Calculated properties

formula; symmetry; case; measured; method; calculated band gap [eV]
ordered KAu2As0.5P0.5; #7; 2 + 2 superlattice; -; HSE03; 1.04
Al2PBi; #166; -; -; rMS-RPBEl; 0.00
SrMgCu2; #123; -; -; WC; 0.00
FeCo2Pt2Pd3; #107; 1 + 1 superlattice; -; SOGGA; 0.00
ordered Mg0.5Zn0.5S0.25Se0.75; #8; -; -; r2SCAN; 2.42
CoMoAs2; P63/mmc; -; -; rSCAN; 0.00
cubic BaZrO3; -; -; band gap 5.0 eV (perovskite, powder, optical spectroscopy); PBEsol0; 5.41
delafossite CuAlO2; #166; -; -; TPSS; 1.97
SrY2Se4; #10; -; -; r2SCANh; 2.21
Cs3RbSn4Bi2Sb2; Pm; 2 + 2 superlattice; -; r2SCAN; 0.28
Co4Ni4N; #139; 1 + 1 superlattice; -; SOGGA; 0.00
CePtSi; #109; -; band gap 0 eV (a metal, no gap); HSE06; 0.00
A15 Mo3Ge; Pm-3n; -; band gap 0 eV (a metal, no gap); WC; 0.00
Sc2AsS; #166; -; -; HSE06; 0.00
NbMoCN; #164; 2 + 2 superlattice; -; r2SCAN; 0.00
ordered Zn0.5Hg0.5AsP; #160; 2 + 2 superlattice; -; HSE06; 0.00